With HSE06, we obtain for LiIrTe2 [R-3m] a calculated smallest valence-to-conduction band separation at the same k-point of 1.61 eV.

Calculations on Ba2AsH [P4/nmm] with HSE06 yield a calculated smallest valence-to-conduction band separation at the same k-point of 1.25 eV.

Calculations on BiSbTe2Se [R-3m] with HSE06 yield a calculated smallest valence-to-conduction band separation at the same k-point of 0.44 eV.

Calculations on CdMn3FeTaO8 [R3m] with r2SCAN yield a calculated smallest valence-to-conduction band separation at the same k-point of 0.46 eV.

Calculations on Y3BiSe6 [P2_1/m] with HSE06 yield a calculated smallest valence-to-conduction band separation at the same k-point of 1.68 eV.

With HSE06, we obtain for Cs2Zn3Se4 [Ibam] a calculated smallest valence-to-conduction band separation at the same k-point of 3.29 eV.

Calculations on NiAs-type BaO [P63/mmc] with r2SCANh yield a calculated smallest valence-to-conduction band separation at the same k-point of 3.68 eV, a D_calc of 6.23 g/cm3 and an E_hull (compound itself excluded from the hull) of 17 meV per atom. Experiment gives BaO (NaCl type, Fm-3m) a smallest direct gap of 3.98 eV (single crystal, 2 K, direct gap at X point). Experiment gives BaO (halite type, Fm-3m) a density of 6.02 g/cm³.

With HSE06, we obtain for Li5CuSbAs [Pmma] a calculated smallest valence-to-conduction band separation at the same k-point of 1.34 eV.

Calculations on CaPdF6 [R-3] with r2SCAN yield a calculated smallest valence-to-conduction band separation at the same k-point of 2.70 eV.

With HSE06, we obtain for RbZn4As3 [P-6m2] a calculated smallest valence-to-conduction band separation at the same k-point of 0.37 eV. In the lab, RbZn4As3 (P4/mmm) shows a band gap of 0.58 eV (polycrystal, Arrhenius fit of intrinsic resistivity above 595 K).

With HSE06, we obtain for NaHf2NF6 [C2/m] a calculated smallest valence-to-conduction band separation at the same k-point of 5.46 eV, a calculated band-gap energy (incl. SOC) of 5.44 eV, a D_calc of 7.17 g/cm3 and an E_hull (compound itself excluded from the hull) of 82 meV per atom.

With HSEsol, we obtain for Rb2SnAs2S6 [P-3] a calculated smallest valence-to-conduction band separation at the same k-point of 2.11 eV, a D_calc of 3.63 g/cm3 and an E_hull (compound itself excluded from the hull) of -34 meV per atom.